DFT results

monoclinic Ca1 Hf1 O8 Ta2 [#3] | optB88-vdW | volume 12.5 Å³ per atom
tetragonal Cd1 Cs1 K1 Se2 [#115] | LDA | volume 32.8 Å³ per atom
orthorhombic Cr2 Mo1 Si6 [#21] | PET-OMAD-S+D3(BJ) (machine-learned potential) | volume 11.8 Å³ per atom
orthorhombic Co1 Hf1 Ni1 Y1 [#26], under uniaxial strain of +0.8% in the [100] direction | PET-MAD-S 1.6 (machine-learned potential) | volume 17.6 Å³ per atom
rhombohedral B1 In1 N2 [#160], under 10 GPa | AM05 | volume 10.0 Å³ per atom
cubic As1 Na6 O8 P1 [#195], under 5 GPa | PET-OMat-S (machine-learned potential) | volume 12.8 Å³ per atom
tetragonal Al1 O3 Y1 [#140] | SevenNet-l3i5 (machine-learned potential) | volume 10.3 Å³ per atom [experimental value: Al1 O3 Y1 (P63/mmc): volume 12.34 Å³/atom (diffraction)]
trigonal S2 Se1 Zn3 [#156], P3m1 site ordering, fraction of unlike pairs = 17% | r2SCAN | volume 20.6 Å³ per atom
cubic Ca1 O6 Ti2 Zr1 [#225] | SevenNet-l3i5 (machine-learned potential) | volume 11.7 Å³ per atom
hexagonal Hf1 N1 [#194] | MS2 | volume 11.8 Å³ per atom [experimental value: Hf1 N1 (Fm-3m): volume 11.53 Å³/atom (diffraction)]
chalcopyrite CuAlSe₂ [#122] | PBEsol | volume 21.3 Å³ per atom [experimental value: volume 21.54 Å³/atom (diffraction)]
tetragonal Cd1 O2 Sn1 [#99] | PBE+D3(BJ) | volume 17.0 Å³ per atom